With HSE06, we obtain for rutile HfO₂ a calculated lowest direct bandgap of 5.659 eV. Experimentally, HfO2 (monoclinic, P21/c) has a smallest direct gap of 5.61 eV (powder, 300 K, diffuse reflectance).
With r2SCAN, we obtain for ordered W₀.₅Mo₀.₅S₁.₅Se₀.₅ [#156] a calculated lowest direct bandgap of 1.205 eV.
Calculations on 4H-SiC [#186] (-1.5% biaxial strain parallel to (0001)) with HSE06@PBE yield a calculated lowest direct bandgap of 4.359 eV. In the lab, unstrained SiC (3C, F-43m) shows a smallest direct gap of 6.0 eV (298 K).
Calculations on ordered In₀.₅Al₀.₅P [#115] (-1% biaxial strain parallel to (001)) with PBEsol0 yield a calculated lowest direct bandgap of 3.204 eV. In experiments on In0.5Al0.5P (alloy, F-43m), the smallest direct gap is 2.69 eV (film, 5 K).
With GFN1-xTB (tight binding), we obtain for W4S5Se3 [Cm] (-0.5% uniaxial strain along [001]) a calculated lowest direct bandgap of 1.593 eV.
Calculations on ordered Cd₀.₂₅Zn₀.₇₅S₀.₂₅Se₀.₇₅ [#160] with PBEsol yield a calculated lowest direct bandgap of 1.092 eV.
Calculations on ordered Mg₀.₂₅Cd₀.₂₅Zn₀.₅S [#156] (under uniaxial strain of +0.75% in the [11-20] direction) with PBE0@PBE yield a calculated lowest direct bandgap of 3.291 eV.
Calculations on PdSeS [#14] (-1.6% biaxial strain parallel to (010)) with PBEsol yield a calculated lowest direct bandgap of 0.684 eV. Experimentally, unstrained PdSeS (alloy, Pbca) has a band gap of 0.65 eV.
With PBE, we obtain for CdInGaSe₄ [#82] (-3% biaxial strain parallel to (110)) a calculated lowest direct bandgap of 0.991 eV.
With GW (G0W0@PBE), we obtain for HfSiO₄ [#65] (-2% biaxial strain parallel to (001)) a calculated lowest direct bandgap of 3.920 eV.
With HSE06@PBE, we obtain for CaSnPbCl₆ [#149] (ε_biax = +2.4% in the (0001) plane, all other strains zero) a calculated lowest direct bandgap of 3.739 eV.
With HSE06@PBE, we obtain for ordered W₀.₂₅Mo₀.₇₅S₂ [#25] (+2% biaxial strain parallel to (010)) a calculated lowest direct bandgap of 1.935 eV.
Calculations on rhombohedral KNbO3 [R3m] (-1% biaxial strain in the (0001) plane) with LDA yield a calculated lowest direct bandgap of 2.639 eV.
With HSE06@PBE, we obtain for ordered Hf₀.₇₅Zr₀.₂₅O₂ [#1] (-1.5% biaxial strain parallel to (001)) a calculated lowest direct bandgap of 6.363 eV.
With HSE06, we obtain for ordered MoSSe₀.₅Te₀.₅ [#156] a calculated lowest direct bandgap of 1.668 eV.
With HSEsol, we obtain for SrC₂N₂S₂ [#15] (-2.4% [010] uniaxial strain, lateral dimensions fixed) a calculated lowest direct bandgap of 4.857 eV.
Calculations on CsGeI2Br [Pmmm] (+1.6% biaxial strain in the (001) plane) with GW (G0W0@PBE) yield a calculated lowest direct bandgap of 2.649 eV.
With LDA, we obtain for GeSi2O6 [C222] (+1% biaxial strain in the (100) plane) a calculated lowest direct bandgap of 4.458 eV.
With PBEsol, we obtain for KLaNBr [R3m] a calculated lowest direct bandgap of 2.519 eV.
With HSE06, we obtain for TiSnS₄ [#164] a calculated lowest direct bandgap of 1.363 eV.
Calculations on KPbCO₃F [#187] with PBE yield a calculated lowest direct bandgap of 3.738 eV.
Calculations on low quartz (SiO₂) (+1.2% biaxial strain parallel to (10-10)) with AM05 yield a calculated lowest direct bandgap of 5.824 eV. Experiment gives unstrained SiO2 (P42/mnm) an optical gap of 8.75 eV (single crystal, 290 K, optical absorption threshold).
Calculations on ZnO [F-43m] (at 3 GPa) with GW (G0W0@PBE) yield a calculated lowest direct bandgap of 1.723 eV. In experiments on ZnO (zinc blende, F-43m) at ambient pressure, the band gap is 3.27 eV.
With PBEsol, we obtain for BaTiO₃ [#38] (ε_biax = +2% in the (010) plane, all other strains zero) a calculated lowest direct bandgap of 2.623 eV. As measured, unstrained BaTiO3 (P4mm) has a smallest direct gap of 3.05 eV (298 K, optical absorption).